First-principles data

1. ordered Hf₀.₂₅Ti₀.₇₅Si₀.₅Ge₀.₅ in Pm, #6, uniaxial strain ∥ [100]: +2%, transverse dimensions constant: GGA-PBEsol DOS near EF (about ±0.2 eV) 0.295 states/eV per atom, strain energy Es 4.832 meV per atom, uniaxial stress (tension positive) 5.472 GPa
2. orthorhombic NiSi in Pnma, #62, biaxially strained by -1% in the (001) plane: GGA-PBE DOS near EF (about ±0.2 eV) 0.268 states/eV per atom, strain energy Es 2.453 meV per atom, average in-plane stress (tensile positive) -3.238 GPa
3. Mg₂YB₆ in Cmmm, #65: GGA-PBEsol DOS near EF (about ±0.2 eV) 0.190 states/eV per atom
4. Hf₂Zr₂NbN₅ in I4/mmm, #139: LDA DOS near EF (about ±0.2 eV) 0.311 states/eV per atom
5. TaW₂Ge₃Si₃ in I4mm, #107: GGA-PBEsol DOS near EF (about ±0.2 eV) 0.236 states/eV per atom
6. Sc3TiN4 in Pm-3m: GGA-PBE (remark: doubtful) DOS near EF (about ±0.2 eV) 0.160 states/eV per atom
7. Fe₃CoB₄ in Imm2, #44, uniaxial strain ∥ [100]: +1%, transverse dimensions constant: SCAN DOS near EF (about ±0.2 eV) 0.385 states/eV per atom, spin polarization ratio near the Fermi energy -41.31 %, maximum spin magnetic moment on a single atom 2.020 Bohr magnetons, strain energy Es 1.270 meV per atom, uniaxial stress (tension positive) 4.653 GPa
8. Bi₂FeAlO₆ in C2/m, #12: r²SCAN DOS near EF (about ±0.2 eV) 0.245 states/eV per atom, spin polarization ratio near the Fermi energy -53.69 %
9. HfTi2N2O in I4mm, -4.5% biaxial strain in the (001) plane: LDA DOS near EF (about ±0.2 eV) 0.346 states/eV per atom, strain energy Es 97.15 meV per atom, average in-plane stress (tensile positive) -36.01 GPa
10. Ta₃Ga₂ in P4/mbm, #127: RPBE DOS near EF (about ±0.2 eV) 0.327 states/eV per atom
11. R8 Ge, -2.25% biaxial strain parallel to (11-20), zero out-of-plane strain: GGA-PBEsol DOS near EF (about ±0.2 eV) 0.127 states/eV per atom, strain energy Es 10.71 meV per atom, average in-plane stress (tensile positive) -3.839 GPa
12. TiTaGe₂ in Pmm2, #25, biaxially strained by +3.6% in the (001) plane: GGA-PBE DOS near EF (about ±0.2 eV) 0.500 states/eV per atom, mean Fermi velocity ⟨vF⟩ 5.687 10⁵ m/s
13. Ti4NbN5 in Immm: LDA DOS near EF (about ±0.2 eV) 0.428 states/eV per atom
14. HfTi₂NbN₄ in P4mm, #99, +1.5% biaxial strain parallel to (100), zero out-of-plane strain: GGA-PBEsol DOS near EF (about ±0.2 eV) 0.410 states/eV per atom, strain energy Es 9.364 meV per atom, average in-plane stress (tensile positive) 9.768 GPa
15. PdPt₃SiGe₃ in Pm, #6: GGA-PBEsol DOS near EF (about ±0.2 eV) 0.272 states/eV per atom
16. KBiRu₂O₆ in P4/mmm, #123: GGA-PBEsol DOS near EF (about ±0.2 eV) 0.526 states/eV per atom
17. HfN in Fm-3m, #225, using the TiN cell parameters: GGA-PBEsol DOS near EF (about ±0.2 eV) 0.238 states/eV per atom, mean Fermi velocity ⟨vF⟩ 13.10 10⁵ m/s, Voigt–Reuss–Hill shear modulus 275.0 GPa, Hill-averaged Young's modulus 723.4 GPa, C11 1504 GPa, C12 227.1 GPa; vs experiment: unstrained HfN (cubic, Fm-3m): shear modulus = 202 GPa; unstrained HfN (rock salt, Fm-3m): Young's modulus = 498 GPa (orientation average from single-crystal elastic constants)
18. BaCaMn2Bi4 in P4mm: GGA-PBEsol (remark: not the ground state; doubtful) DOS near EF (about ±0.2 eV) 0.669 states/eV per atom
19. RuNbN₂ in P4/mmm, #123, using the TaNbN₂ cell parameters: GGA-PBE DOS near EF (about ±0.2 eV) 0.590 states/eV per atom, mean Fermi velocity ⟨vF⟩ 3.787 10⁵ m/s
20. Sb2Te in P4/nmm: PBEsol+D3(BJ) DOS near EF (about ±0.2 eV) 0.507 states/eV per atom
21. SrCaHfIrO6 in I-4: GGA-PBE DOS near EF (about ±0.2 eV) 0.419 states/eV per atom, spin polarization ratio near the Fermi energy -58.89 %, maximum spin magnetic moment on a single atom 0.551 Bohr magnetons
22. SrSbP in P4/nmm, #129, biaxially strained by +1.6% in the (001) plane: GGA-PBEsol (remark: doubtful: the k-mesh, or the interpolation on it, may be too coarse) DOS near EF (about ±0.2 eV) 0.104 states/eV per atom
23. TaTe2 in R-3m: PBE+D3(BJ) DOS near EF (about ±0.2 eV) 0.639 states/eV per atom, mean Fermi velocity ⟨vF⟩ 5.023 10⁵ m/s, direction-averaged Drude plasma frequency 4.175 eV, in-plane Drude plasma frequency 4.806 eV, ħω_p,c 2.466 eV, direction-averaged resistivity scaling figure of merit (ρ0λ) 14.73 10⁻¹⁶ Ω m²; vs experiment: TaTe2 (C2/m): plasma energy = 2.83 eV (in the basal plane, 300 K, ab-plane reflectance)
24. NiPt₂ in Fm-3m, #225: GGA-PBEsol DOS near EF (about ±0.2 eV) 1.365 states/eV per atom, mean Fermi velocity ⟨vF⟩ 2.174 10⁵ m/s, spin polarization ratio near the Fermi energy -31.68 %, maximum spin magnetic moment on a single atom 0.818 Bohr magnetons, direction-averaged Drude plasma frequency 4.246 eV, direction-averaged resistivity scaling figure of merit (ρ0λ) 8.169 10⁻¹⁶ Ω m²
25. BaNaSi₄ in P2/m, #10: WC DOS near EF (about ±0.2 eV) 0.350 states/eV per atom
26. Co4HfZrSi4 in Cmmm, -1.5% uniaxial strain along [010]: r²SCAN DOS near EF (about ±0.2 eV) 0.493 states/eV per atom
27. La₂Al₃Pb in Pmm2, #25: GGA-PBE DOS near EF (about ±0.2 eV) 0.428 states/eV per atom
28. CdCu in Amm2: LDA DOS near EF (about ±0.2 eV) 0.312 states/eV per atom, mean Fermi velocity ⟨vF⟩ 12.43 10⁵ m/s
29. TaReSe4 in P-6m2, on the lattice of TiReSe4: revTPSS DOS near EF (about ±0.2 eV) 0.749 states/eV per atom
30. NbWSSe₃ in P3m1, #156: GGA-PBE DOS near EF (about ±0.2 eV) 0.446 states/eV per atom
31. Ba2CaOsO6 in Fm-3m, at 12 GPa: GGA-PBE DOS near EF (about ±0.2 eV) 0.478 states/eV per atom, spin polarization ratio near the Fermi energy 72.40 %, maximum spin magnetic moment on a single atom 1.178 Bohr magnetons
32. CuSnO2 in P4mm, +4.5% uniaxial strain along [001]: PW91 DOS near EF (about ±0.2 eV) 0.400 states/eV per atom, mean Fermi velocity ⟨vF⟩ 3.438 10⁵ m/s